Calculated properties

Compound; Symmetry; measured; Functional; Remark; Heat of formation [eV/atom]
H1 O2 Y1; Pmn2_1, #31; -; LDA; -; -3.0
double perovskite tricalcium tungstate; -; formation enthalpy -2930 kJ/mol (298 K, thermochemical tables); SCAN; doubtful: it includes the strain energy of another functional's geometry; -3.1